According to PET-OMAD-S (machine-learned potential), sodium bismuth sulfide (NaBiS2) (space group R-3m, No. 166) (biaxially strained by -0.5% in the (0001) plane) (remark: without LO-TO splitting) has a highest-frequency Γ mode without LO–TO splitting of 260 cm-1. At the DFT (r2SCAN) level, mercurous oxide (Hg2O) (space group Pn-3m, No. 224) (remark: without LO-TO splitting) shows a highest-frequency Γ mode without LO–TO splitting of 312 cm-1. According to TPSS, Ti3CN2 (space group C2/m, No. 12) (chemically ordered, C2/m) (remark: doubtful: it includes the strain energy of another functional's geometry) has a relative energy vs. C2/c ordering of 1.379 meV/atom. According to PBE+U, CsAg3Co4F12 (space group Amm2, No. 38) has a highest spin magnetic moment among all atomic sites of 2.770 Bohr magnetons. Experiment gives Nb2N (P-31m) a formation enthalpy of -255.6 kJ/mol (298.15 K, combustion bomb calorimetry). According to DFT (PBE), beta-diniobium nitride (remark: doubtful: it includes the strain energy of another functional's geometry) has an enthalpy of formation of -0.96 eV/atom. According to DFT (PBE), CdZn4Te5 (space group I-4m2) has an atomic volume of 31.5 A^3/atom. At the PBE+D3(BJ) level, Ga3NSe3 (space group P-62m) (at 1.5 GPa) shows a volumetric change of -10.27 %. At the AM05 level, a two-dimensional (2D) nanosheet of BiSbS3 shows an IP of 6.11 eV. According to DFT (PBEsol), SnGeSi10 (space group Cm) has a directionally averaged hole effective mass (harmonic mean) of 0.195 m_0. At the DFT (LDA) level, NaSn3 (space group Pm-3m) (+1.2% uniaxial strain along [001]) shows an atomic volume of 25.0 A^3/atom. According to DFT (r2SCAN), RuFeCTe (space group Pmn21, No. 31) has a calculated bandgap energy of 0.00 eV. At the SevenNet-0 (machine-learned potential) level, Sb2Al3As5 (space group R3m, No. 160) shows a K_0 of 40 GPa. At the DFT (LDA) level, Ca2BiTaO6 (space group I4/m, No. 87) shows a length of lattice vector a of 5.696 Å, a cell parameter along the c axis of 8.341 Å, a crystallographic density D_x of 6.947 g cm⁻³, an average nearest-neighbor distance ⟨d_NN⟩ of 2.088 Å, a shortest O nearest-neighbour distance of 1.948 Å and a distance from O to its farthest first-shell neighbor of 1.975 Å. According to DFT (LDA), Mg2CdZn2O5 (space group Imm2, No. 44) (remark: doubtful: it includes the strain energy of another functional's geometry) has an enthalpy of formation of -2.10 eV/atom. In experiments on Al0.25Ga0.75N (alloy, amorphous), the optical gap is 4.1 eV (film, from transmission cutoff near 300 nm, UV-visible transmission). At the HSE06@PBE level, Ga3AlN4 (space group P3m1, No. 156) (uniaxial strain ε = -2.25% along [0001]) shows a calculated bandgap energy of 3.54 eV. According to CHGNet 0.3.0 (machine-learned potential), NiFe3O6 (space group R3) has a G_VRH of 47.89 GPa, a VRH-averaged elastic modulus E of 125.2 GPa, an elastic constant C11 of 187.1 GPa, an elastic constant C12 of 86.44 GPa, an elastic constant C13 of 73.37 GPa and an elastic constant C33 of 145.3 GPa. At the DFT (PBEsol) level, In4Sb3I3 (space group P2/m, No. 10) (biaxially strained by -2.25% in the (001) plane) shows a total DOS at the Fermi energy of 0.314 states/eV per atom, an E_strain of 4.852 meV/atom and a mean in-plane normal stress in the tension-positive convention of -1.101 GPa. At the DFT (LDA) level, P (space group Cmce) (-0.5% biaxial strain in the (010) plane) shows a density of states within about 0.2 eV of the Fermi energy of 0.060 states/eV per atom, an E_strain of 0.462 meV/atom and a mean in-plane normal stress in the tension-positive convention of -0.762 GPa. In experiments on ZrRu (Pm-3m), the volume is 17.21 Å³/atom (diffraction). According to DFT (PBE), B2 ZrRu has an atomic volume of 17.5 A^3/atom. At the DFT (LDA) level, ZrWS4 (space group P-6m2, No. 187) (biaxially strained by +1% in the (0001) plane) (remark: doubtful: the average over energy may be far from the value at the Fermi level itself, and can even change the other way) shows a density of states within about 0.2 eV of the Fermi energy of 0.215 states/eV per atom. At the TASK level, barium orthotitanate (Ba2TiO4) (space group I4/mmm, No. 139) (same cell size and shape as Sr2TiO4) shows a calculated E_g (direct) of 2.855 eV. At the DFT (PBE) level, In2GaAlO6 (space group P-6m2, No. 187) shows a static ε_r of 11.9. As measured, ZrN (Fm-3m) has a volume of 11.99 Å³/atom (diffraction). According to CHGNet 0.3.0 (machine-learned potential), rock-salt zirconium mononitride has an atomic volume of 12.3 A^3/atom. Experiment gives WO3 (P6/mmm) at ambient pressure a volume of 14.99 Å³/atom (diffraction). At the DFT (r2SCAN) level, hexagonal WO3 (space group P6/mmm) (at 8 GPa) shows an atomic volume of 14.5 A^3/atom.